First-principles data

MnBiO3 [Pm-3m, no. 221] was studied in SCAN+rVV10, where its net magnetic moment equals 0.8 μB/atom. Experiment gives MnBiO3 (monoclinic distorted perovskite, C2/c) a saturation moment per atom of 0.784 μB (magnetization).
Sr3Zn6Ga3PbGe2 [Fmm2] was studied in r²SCAN, where its density of states within about 0.4 eV of the Fermi level equals 0.243 states/eV per atom.
HfZrS2Se2 [P2/m, no. 10] was studied in vdW-DF2, where its formation energy equals -1.6 eV/atom.
Within GGA-PBEsol, Ba2MnMoO6 [Fm-3m] is found to have a volume of 13 Å³/atom. Experimentally, it has a volume of 13.62 Å³/atom (diffraction).
C28H14Br2N4 [P-1, no. 2] was studied in rVV10, where its volume equals 11 Å³/atom.
silicon carbide (SiC) [P-4m2, no. 115] (biaxial ε_∥ = +0.5%, (001) plane) was studied in N12, where its volume equals 10 Å³/atom. In experiments on unstrained SiC (27-layer polytype, R3m), the volume is 10.34 Å³/atom (diffraction).
Within LDA, Pd3Pt2Ni3 [R3m, no. 160] (FM ordering) is found to have a density of states within about 0.4 eV of the Fermi level of 1.549 states/eV per atom, a spin polarisation near the Fermi level of -38.81 % and a largest spin moment on one atom of 0.787 μB.
ReRu3Co2 [Amm2, no. 38] was studied in SevenNet-l3i5 (machine-learned potential), where its lowest optical phonon at the zone centre (negative if imaginary) equals 65.59 cm⁻¹.
CsRb2PO4 [I-42m, no. 121] was studied in MACE-MPA-0 (machine-learned potential), where its volume equals 21 Å³/atom.
Be8HfTa3 [Fmmm] was studied in GGA-PBEsol, where its bulk modulus equals 166 GPa.
TiCrC [R3m, no. 160] was studied in SevenNet-l3i5 (machine-learned potential), where its formation energy equals -0.4 eV/atom.
Within r²SCAN, BaSrMgS2I2 [Cmmm, no. 65] is found to have a volume of 31 Å³/atom.
TiTaCo3Ag [R3m, no. 160] was studied in HISS, where its calculated band gap equals 0.0 eV.
Sn2BO3Br [P321] was studied in r²SCAN, where its elastic constant C13 equals 18.04 GPa, its elastic constant C33 equals 40.44 GPa, its elastic constant C44 equals 15.81 GPa, its Poisson's ratio (Hill average) equals 0.306, its longitudinal speed of sound in a polycrystal equals 3.632 km/s and its transverse speed of sound in a polycrystal equals 1.921 km/s.
TiNiPtCu [Pmmm, no. 47] (under 6 GPa) was studied in r²SCAN, where its calculated band gap equals 0.0 eV.
Within r2SCAN+D3(BJ), C9H6FeO8 [P-1, no. 2] (under 0.5 GPa) is found to have a lattice constant a of 6.204 Å, a lattice constant b of 8.700 Å, a lattice constant c of 10.42 Å, a density of 1.875 g/cm³, a mean distance to the nearest neighbour of 1.174 Å and a shortest distance from C to its first shell of neighbours of 1.084 Å.